Calculated properties

We ran WC on BiCoSe in Pmn2_1, orthorhombic and found that its D(E) averaged from about 0.2 eV below to about 0.2 eV above EF is 0.395 states/eV per atom.
When wurtzite InP (-1.5% equibiaxial strain in (10-10)) is calculated with HSE06 hybrid DFT, the calculated direct gap Eg,dir is 1.531 eV. Measurements on InP (P63mc) find a band gap of 1.42 eV (nanostructure, 300 K, photoluminescence).
We ran rVV10 on HfSe5Sn2Te in Cm, monoclinic (with the lattice vectors of HfPt2Se5Te) and found that its minimum optical phonon frequency ω_min at the Γ point (imaginary modes negative) is 33.14 cm^-1.
When Mo3O12W in Cm, monoclinic (2 GPa) is calculated with GGA-PBEsol, the cell volume per atom is 14 Å³/atom.